DFT results

Within PBEsol, magnesium chromium aluminum sulfide (Mg2CrAl3S8) in R-3m is found to have a maximum local spin moment of 2.662 μB. An isolated sheet of sodium uranium iodide (Na2UI6) in R-3 (2-layer slab) was studied in r²SCAN+D3(BJ), where its maximum local spin moment equals 2.087 μB. Within r2SCAN, sulfur replacing fluorine in LiF2H in R-3m (substitution level 1/16) (remark: doubtful: two programs disagree under PBEsol) is found to have a maximum local spin moment of 0.551 μB. Within PBEsol, a (110) slab of manganese bismuth oxide (MnBiO4) in I41/amd (7.7 Å thick film) is found to have a maximum local spin moment of 2.058 μB. Within EV93, TlMnCl3 in Pnma is found to have a maximum local spin moment of 4.503 μB. Experimentally, TlMnCl3 (phase not stated) has an ordered moment of 4.7 μB (for Mn, 4.2 K, neutron diffraction). Within HSE06, a (10-10) slab of barium vanadium cobalt oxide (BaV2CoO8) in P-3 (13.4 Å thick film) is found to have a maximum local spin moment of 1.023 μB. Within rVV10, uranium palladium antimonide (U3Pd3Sb4) in I-43d is found to have a maximum local spin moment of 1.925 μB. Within DD-r²SCANH, Cs2KMoBrCl5 in I4mm is found to have a maximum local spin moment of 2.581 μB. A (100) film of Sr2RhCuO6 (about 10 Å thick, with C for the outermost O) was studied in LDA, where its maximum local spin moment equals 0.893 μB. An isolated sheet of magnesium vanadium iodide (MgVI4) was studied in r2SCAN, where its maximum local spin moment equals 2.805 μB. Within HSE06, platinum replacing beryllium in beryllium oxide (BeO) in P42/mnm (substitution level 1/32) (remark: doubtful) is found to have a maximum local spin moment of 1.120 μB. Within rVV10, bismuth replacing manganese in potassium manganese hydride (K2MnH6) in Fm-3m (substitution level 1/4) is found to have a maximum local spin moment of 3.019 μB. A (010) surface slab of silver manganese fluoride (Ag3MnF7) (~11 Å thick, indexed on the ordered crystal's axes, outermost Ag replaced by Na) was studied in vdW-DF2, where its maximum local spin moment equals 2.617 μB. A (001) slab of cobalt metagermanate (CoGeO3) in C2/c (7.4 Å thick film) was studied in HSE06, where its maximum local spin moment equals 2.703 μB. A (001) slab of sodium lithium iridium oxide (Na2Li2IrO4) in C2/m (6.0 Å thick film) was studied in LDA, where its maximum local spin moment equals 0.253 μB. A (001) slab of copper manganese bismuth selenide (CuMnBiSe3) in P21/m (16.5 Å thick film) was studied in r2SCAN (remark: not the ground state), where its maximum local spin moment equals 4.466 μB. Within BEEF-vdW, CuMoO4-III in P-1 (remark: not the ground state) is found to have a maximum local spin moment of 0.595 μB. cerium silver arsenide (CeAgAs2) in P4/nmm was studied in r2SCAN, where its maximum local spin moment equals 0.564 μB. In the lab, CeAgAs2 (orthorhombic HfCuSi2 derivative, Pbcm) shows an ordered moment of 1 μB (powder, for Ce, neutron diffraction). The (10-10) surface of TiMn2O6 in P-31m (8.3 Å film) was studied in r²SCAN+rVV10 (remark: not the ground state), where its maximum local spin moment equals 2.508 μB. Within HSE06+D3(BJ), an isolated sheet of hafnium vanadium tin sulfide (HfVSnS6) in Cm (layer number N = 1) is found to have a maximum local spin moment of 1.093 μB. Within HSE03, a (001) surface slab of thulium (Tm) (thickness ≈ 8 Å, Zr substituted for the outermost Tm) is found to have a maximum local spin moment of 2.130 μB. The (010) surface of FeBi2HfO6 in P21/c (12.0 Å film) was studied in r²SCAN+rVV10, where its maximum local spin moment equals 3.469 μB. Within HSE06, a (11-20) film of FrCrSe2 (about 8 Å thick (on the ordered crystal's own axes)) is found to have a maximum local spin moment of 3.249 μB. Within PBEsol, MnHfF6 in Fm-3m is found to have a maximum local spin moment of 4.370 μB. Within LAK, nitrogen replacing oxygen (5-fold site) in calcium titanium oxide (Ca6TiO8) in Fm-3m (6.25% N doping) (remark: doubtful: the cells may be in different spin or electronic states, so their differences needn't come from the stated change) is found to have a maximum local spin moment of 0.583 μB. FePd2Au in P4/mmm was studied in HSE06, where its maximum local spin moment equals 3.566 μB. NdSb2O4I in P4/mmm was studied in r2SCAN, where its maximum local spin moment equals 2.676 μB. The neutral chlorine self-interstitial in potassium sodium manganese chloride (K2NaMnCl6) in I4/m (30-atom host supercell) was studied in HSE06, where its maximum local spin moment equals 3.895 μB. ferric arsenate (FeAsO4) in P-1 was studied in r²SCAN+rVV10, where its maximum local spin moment equals 3.941 μB. In the lab, FeAsO4 (P21/c) shows an ordered moment of 4.01 μB (for Fe, 4.2 K, time-of-flight neutron powder diffraction). Within MVS, strontium replacing potassium in CsK2ScP2O8 in P-3m1 (substitution level 1/4) is found to have a maximum local spin moment of 0.525 μB. vanadium oxide (VO3) in C2/m was studied in TASK, where its maximum local spin moment equals 0.838 μB. Within r²SCAN+SOC, the (110) surface of Cs2TlMnCl6 in Fm-3m (7.5 Å film) is found to have a maximum local spin moment of 3.815 μB and a maximum absolute local orbital moment of 0.005 μB.